Calculated properties

According to HSE, Lu2F3Cl3 (#187) has a calculated lowest direct bandgap of 5.990 eV. According to PET-OMat-S (machine-learned potential), ordered CdS0.5Se0.5 (#166) (-0.8% biaxial strain in the (0001) plane) has a strain-induced change in total energy of 1.022 meV atom⁻¹ and a mean biaxial stress (tension positive) of -0.932 GPa. At the PET-OMat-S (machine-learned potential) level, BBiO4 (#82) shows a shear modulus (VRH average) of 15.64 GPa, a polycrystalline Young's modulus (Hill) of 39.16 GPa, an elastic modulus C11 of 59.24 GPa, an elastic modulus C12 of 1.29 GPa, an elastic modulus C13 of 21.03 GPa and an elastic modulus C33 of 32.80 GPa. According to GGA-PBE, hexagonal InN has a shear modulus (VRH average) of 52.02 GPa, a polycrystalline Young's modulus (Hill) of 136.4 GPa, an elastic modulus C11 of 196.6 GPa, an elastic modulus C12 of 92.20 GPa, an elastic modulus C13 of 75.08 GPa and an elastic modulus C33 of 204.5 GPa. Experimentally, InN (P63mc) has a C12 of 104 GPa (298 K). Experimentally, InN (P63mc) has a C11 of 225 GPa (film, grazing-incidence inelastic x-ray scattering), a C13 of 108 GPa (film, grazing-incidence inelastic x-ray scattering) and a C33 of 265 GPa (film, grazing-incidence inelastic x-ray scattering). At the DFT-LDA level, hafnium titanium niobium silicide (HfTiNb2Si4) (#6) shows a calculated E_gap of 0.00 eV. At the GGA-PBE level, lanthanum nickel oxide (La2NiO4) (#69) (+4.5% shear strain between [110] and [001]) shows a net magnetization of 0.00 μB/atom. At the GGA-PBEsol level, lead titanium tin oxide (Pb2TiSnO6) (#99) (-1% biaxial strain in the (001) plane) shows an atomic volume of 13.0 Å³ per atom. At the GGA-PBEsol level, ordered In0.5Ga1.5O3 (#8) (+1% biaxial strain in the (010) plane) shows a calculated lowest direct bandgap of 1.687 eV. Experimentally, In0.5Ga1.5O3 (alloy, monoclinic beta-Ga2O3 type (dominant), C2/m) has a band gap of 4.55 eV (film). According to GGA-PBE, hafnium tungsten oxide (HfWO5) (#31) (+2% biaxial strain in the (100) plane, other dimensions held) has an average electron effective mass of 0.86 mₑ. At the GGA-PBEsol level, lithium vanadium scandium oxide (Li2VScO4) (#10) shows a DOS within ~0.2 eV of EF of 0.386 states/eV per atom, a spin polarization around the Fermi energy of 100 % and a maximum atom-resolved spin moment of 1.760 Bohr magnetons. At the PET-OMat-S (machine-learned potential) level, FePtNi3 (I4mm) (-1% biaxial strain in the (001) plane) shows an atomic volume of 12.0 Å³ per atom. At the MACE-MPA-0+D3(BJ) (machine-learned potential) level, magnesium hafnium oxide (MgHfO3) (#99) (remark: doubtful: the cell is unstable against strain in DFT) shows an elastic modulus C11 of 222.1 GPa, an elastic modulus C12 of 39.64 GPa, an elastic modulus C13 of 83.82 GPa, an elastic modulus C33 of 78.21 GPa and an elastic modulus C44 of -14.69 GPa.